Computed values

hexagonal Li₂AuAs (P6₃/mmc)
functional: PET-OMat-S (machine-learned potential)
E_f: -0.6 eV per atom

ZrTiZn (P4/mmm)
functional: SevenNet-l3i5 (machine-learned potential)
bulk modulus: 102 GPa

BeZnSTe (R3m), +1.6% uniaxial strain along [0001]
functional: PET-OMAD-S (machine-learned potential)
atomic volume: 21 Å³ per atom

trigonal Cd₃Mg₃Se₅Te (P3m1)
functional: PET-MAD-S 1.6 (machine-learned potential)
lowest optical phonon frequency at Γ (imaginary shown as negative): 23.88 cm^-1

monoclinic SrCa₃Hg₈ (Cm)
functional: HSE06
remark: doubtful
calculated bandgap: 0.0 eV

orthorhombic KAgSe (Cmcm)
functional: HSE06
atomic volume: 31 Å³ per atom
experiment: KAgSe (P4/nmm): volume = 25.84 Å³/atom (diffraction)

monoclinic NaLi₂N₉ (C2/m)
functional: HSE06+BSE
EB of the lowest-lying direct exciton: 3.072 eV

tetragonal LuScTi₄Co₆ (I4/mmm)
functional: PET-OMat-S (machine-learned potential)
atomic volume: 14 Å³ per atom

tetragonal ZrSn₂Ga (I4/mmm)
functional: HSE06
lowest optical phonon frequency at Γ (imaginary shown as negative): 77.89 cm^-1

rhombohedral Ca₂FeAgO₆ (R3̄), constrained to the Sr₂FeAgO₆ lattice
functional: PBEsol+DMFT
largest persistent d-electron local moment in the paramagnet: 3.145 μ_B
max. instantaneous d moment: 3.381 μ_B

rhombohedral YSc₂AlN₄ (R3̄m)
functional: HSE06
calculated bandgap: 1.1 eV

rhombohedral TaZr₃Mo₃Al (R3)
functional: r2SCAN
remark: doubtful
ρ(300 K): 156 micro-ohm cm